Calculated properties

With r²SCAN+rVV10, we obtain for In4As3P (Cm) a formation energy of -0.35 eV per atom.
With DFT-PBEsol, we obtain for intermetallic HfZrRu2Sn2 (P-4m2) a volume of 20.7 Å³ per atom.
Calculations on intermetallic TiNbMoCu5 (P4/mmm) with PET-OMat-S (machine-learned potential) yield a lowest optical phonon at the zone centre (negative if imaginary) of 128.2 cm⁻¹.
With rVV10, we obtain for As2S3 (Pnma) (remark: without LO-TO splitting) a highest zone-center phonon of 365 cm⁻¹.
Calculations on the vanadium telluride V2Te (I4/mmm) with DFT-r2SCAN yield a formation energy of 0.09 eV per atom.
Calculations on intermetallic W3Ti (Pmm2) with r²SCAN+rVV10+SOC (remark: doubtful) yield a density of states within about 0.2 eV of the Fermi level of 0.808 states/eV per atom.
With DFT-HSE06, we obtain for the indium bismuth oxide InBiO4 (C2/c) a volume of 12.5 Å³ per atom.
Calculations on Mg4TeS3 (P-43m) with vdW-DF2 yield an energy of mixing from MgTe and MgS in the F-43m structure of 49.67 meV/atom.
Calculations on intermetallic Ta4Mo3 (P6/mmm) (constrained to the Ta4Cr3 lattice) with SevenNet-l3i5 (machine-learned potential) (remark: without LO-TO splitting) yield a highest zone-center phonon of 370 cm⁻¹.
Calculations on Bi2O6Te (Ccce) (constrained to the Bi2SeO6 lattice) with DFT-PBEsol (remark: without LO-TO splitting) yield a highest zone-center phonon of 767 cm⁻¹.
Calculations on the yttrium zirconium antimonide YZrSb2 (R-3m) with optB88-vdW yield a lowest optical phonon at the zone centre (negative if imaginary) of 118.1 cm⁻¹.
Calculations on Ca3Cd2 (P-3m1) (on the lattice of Ca3Ag2) with DFT-r2SCAN yield a mean distance to the nearest neighbour of 3.108 Å and a mean distance from the Cd site to its 11 nearest neighbours of 3.282 Å.
With DFT-HSE06, we obtain for the indium gallium antimonide InGa5Sb6 (R3) ((0001)-plane biaxial strain: +2%, cell clamped out of plane) a computed band gap of 0.29 eV.
With DFT-r2SCAN, we obtain for intermetallic MgScPt (Cmcm) a lattice constant a of 4.327 Å, a lattice constant b of 9.252 Å, a lattice constant c of 5.585 Å, a density of 7.853 g/cm³, a mean distance to the nearest neighbour of 2.768 Å and a shortest distance from Pt to its first shell of neighbours of 2.763 Å.
Calculations on ordered GaP0.5As0.5 (R-3m) with AM05 yield a computed band gap of 0.54 eV. Measurements on GaP0.5As0.5 (alloy, F-43m) find a band gap of 2.0 eV (300 K).
Calculations on the magnesium copper silicide Mg4CuSi (I422) with DFT-HSE06 (remark: without LO-TO splitting) yield a highest zone-center phonon of 298 cm⁻¹.
Calculations on MnSnNi10 (C2/m) with DFT-PBEsol yield a longitudinal speed of sound in a polycrystal of 5.856 km/s, a transverse speed of sound in a polycrystal of 3.072 km/s and an elastic Debye temperature of 457.1 K.
Calculations on D022 Pt3V (I4/mmm) with SCAN+rVV10 yield a magnetic moment of 0.24 μB per atom. Experiment gives it a saturation moment per atom of 0.025 μB (4.2 K, high-field magnetization to 150 kOe).
With PBEsol0, we obtain for ordered BeS0.5Se0.5 (P-4m2) a computed smallest direct gap of 4.221 eV.
Calculations on Sr2ScSbO6 (I4/m) with DFT-PBEsol (remark: doubtful: two programs disagree under PBEsol) yield a hole mass (harmonic mean over directions) of 2.078 m_e.
With DFT-PBEsol, we obtain for LiO8 (Cm) (+1.5% shear strain between [010] and [100]) (remark: without LO-TO splitting) a highest zone-center phonon of 1509 cm⁻¹.
Calculations on the strontium gold silicide SrAuSi (P-6m2) with PET-OMat-S (machine-learned potential) yield a volume of 24.8 Å³ per atom.
Calculations on Cd2Mg2SSe3 (P3m1) with DFT (LDA) yield an elastic constant C13 of 41.47 GPa, an elastic constant C33 of 84.80 GPa, an elastic constant C44 of 14.11 GPa, a Poisson's ratio (Hill average) of 0.370, a longitudinal speed of sound in a polycrystal of 4.180 km/s and a transverse speed of sound in a polycrystal of 1.898 km/s.
With DFT-r2SCAN, we obtain for the titanium rhenium tin sulfide TiReSn2S8 (C2/m) (constrained to the ZrReSn2S8 lattice) a lowest optical phonon at the zone centre (negative if imaginary) of -81.49 cm⁻¹.
With PET-OMat-S (machine-learned potential), we obtain for intermetallic FeIr3Rh (Cm) (remark: not the ground state) a bulk modulus of 215 GPa.
With vdW-DF-C09, we obtain for ordered In0.5Ga0.5N (R-3m) (pressure: 6 GPa) a volume of 10.9 Å³ per atom.
With SCAN, we obtain for intermetallic TiNbAl2 (Fm-3m) (constrained to the TiNbRu2 lattice) a mean Fermi velocity of 4.124 10⁵ m/s.
With DFT-PBEsol, we obtain for Mg3Zn3HfO8 (C2/m) a volume of 10.6 Å³ per atom.
Calculations on TiPt4Al (Cmmm) with DFT-r2SCAN yield a density of 15.72 g/cm³, a mean distance to the nearest neighbour of 2.623 Å, a lattice constant a of 4.057 Å, a lattice constant b of 11.19 Å, a lattice constant c of 3.982 Å and a mean distance from the Pt site to its 14 nearest neighbours of 2.934 Å.
With RPA@r²SCAN, we obtain for the zinc germanide ZnGe2 (Fm-3m) a formation energy of 0.37 eV per atom.
Calculations on the strontium calcium bismuth sulfide Sr2Ca2Bi2S (I4/mmm) (uniaxial [001] strain of -3%) with DFT-HSE06 yield a volume of 33.3 Å³ per atom.
Calculations on intermetallic TaWPd2 (P4mm) with r²SCAN+SOC yield a volume of 15.9 Å³ per atom.